PET-OMat-S (machine-learned potential) gives ilmenite-type MnNiO3 a volume of 9.9 Å³/atom.

PET-OMAD-S (machine-learned potential) predicts that SnGeCS in R3m, No. 160 (at 8 GPa) has a volume of 17.0 Å³/atom.

LDA gives TiSi2C3 in I-4m2, No. 119 (-2% biaxial strain in the (001) plane) a volume of 10.7 Å³/atom.

PBEsol gives Cu3Au-type Ni3Mn a volume of 10.8 Å³/atom. In the lab, it shows a volume of 11.60 Å³/atom (diffraction).

vdW-DF2 predicts that In2GaP3 in Imm2, No. 44 has a volume of 26.6 Å³/atom.

PBE+D3(BJ) predicts that TiReS2Se2 in Pm (-2% biaxial strain in the (001) plane) has a volume of 18.4 Å³/atom.

PBE+D3(BJ) predicts that BaSnF4 in P4/nmm, No. 129 (-0.8% biaxial strain in the (001) plane) has a volume of 17.4 Å³/atom.

PBEsol gives NaTlO2 in R-3m a volume of 13.5 Å³/atom.